r²SCAN0 gives orthorhombic CaSc2O4 (space group Pnma) a calculated bandgap energy of 6.39 eV. HSE06 gives hexagonal Li8GeO6 (space group P63cm) a calculated bandgap energy of 5.50 eV. r2SCAN predicts that LuOs2Si2 (space group I4/mmm) has a calculated bandgap energy of 0.00 eV. DD-r²SCANH with spin-orbit coupling gives monoclinic NbVO5 (space group Cc) a calculated bandgap energy of 4.35 eV. r2SCAN gives monoclinic Bi2Cu(SeO3)4 (space group P21/c) a calculated bandgap energy of 1.66 eV. In the lab, ZrTe3 (P21/m) shows a band gap of 0 eV (monoclinic, a metal, no gap). r²SCAN+D4 gives monoclinic ZrTe3 (space group P21/m) a calculated bandgap energy of 0.00 eV. Experiment gives NaNO2 (Imm2) an optical gap of 3.14 eV (single crystal, 298 K, approximate, optical absorption edge). HSE06 gives ferroelectric NaNO2 a calculated bandgap energy of 4.40 eV. HSE06 predicts that tetragonal Ag2GaBO4 (space group I-4) has a calculated bandgap energy of 2.08 eV. r2SCAN predicts that rhombohedral Zr2Nb2C3N (space group R-3m) has a calculated bandgap energy of 0.00 eV. HSE06 gives orthorhombic Ca2ZnTe2S (space group Cmc21) a calculated bandgap energy of 2.69 eV. HSE06 predicts that monoclinic KSbB2O6 (space group Cc) has a calculated bandgap energy of 4.99 eV. In the lab, BP (phase not stated) shows a band gap of 2.1 eV (indirect, approximate). GW (G0W0@r²SCAN) gives wurtzite BP a calculated bandgap energy of 1.91 eV. As measured, Lu2O2S (P-3m1) has an optical gap of 4.48 eV (at an unstated temperature, by diffuse reflectance, on a powder). an optimally tuned hybrid with spin-orbit coupling gives Lu2O2S (space group P-3m1) a calculated bandgap energy of 4.91 eV. DD-RSH-CAM with spin-orbit coupling predicts that rhombohedral Mg2GaSbO6 (space group R3) has a calculated bandgap energy of 6.00 eV. HSEsol predicts that cubic Na3SbSe4 has a calculated bandgap energy of 1.99 eV. HSE06 predicts that cubic Lu2Mn2O7 (space group Fd-3m) has a calculated bandgap energy of 2.79 eV. HSE06 gives Tb4RuTe (space group Pnma) (remark: 4f levels left out) a calculated bandgap energy of 0.00 eV. As measured, Ag2S (P21/c) has a band gap of 0.92 eV (powder, diffuse reflectance spectroscopy). HSE06 predicts that Ag2S (space group Cmcm) has a calculated bandgap energy of 1.86 eV. HSE06 predicts that pyrite-type MgTe2 has a calculated bandgap energy of 1.82 eV. HSE06 gives monoclinic K2GeTe4 (space group P21/c) a calculated bandgap energy of 1.92 eV. r2SCAN gives orthorhombic Sc4S3 (space group Cmmm) a calculated bandgap energy of 0.00 eV. DD-r²SCANH with spin-orbit coupling predicts that Mg2SnSiAs4 (space group I-4) has a calculated bandgap energy of 1.98 eV. Experiment gives Sr3Al2O6 (Pa-3) a band gap of 6.3 eV. PBE0 gives rhombohedral Sr3Al2O6 (space group R-3) a calculated bandgap energy of 5.66 eV. HSE06 predicts that Ag5BiO4 (space group P21/c) has a calculated bandgap energy of 2.59 eV.